melilite-type Ho2Be2SiO7: theory against experiment

Volume
- calculated, r²SCAN: 10.36 Å³/atom
- experiment: 10.52 Å³/atom (diffraction)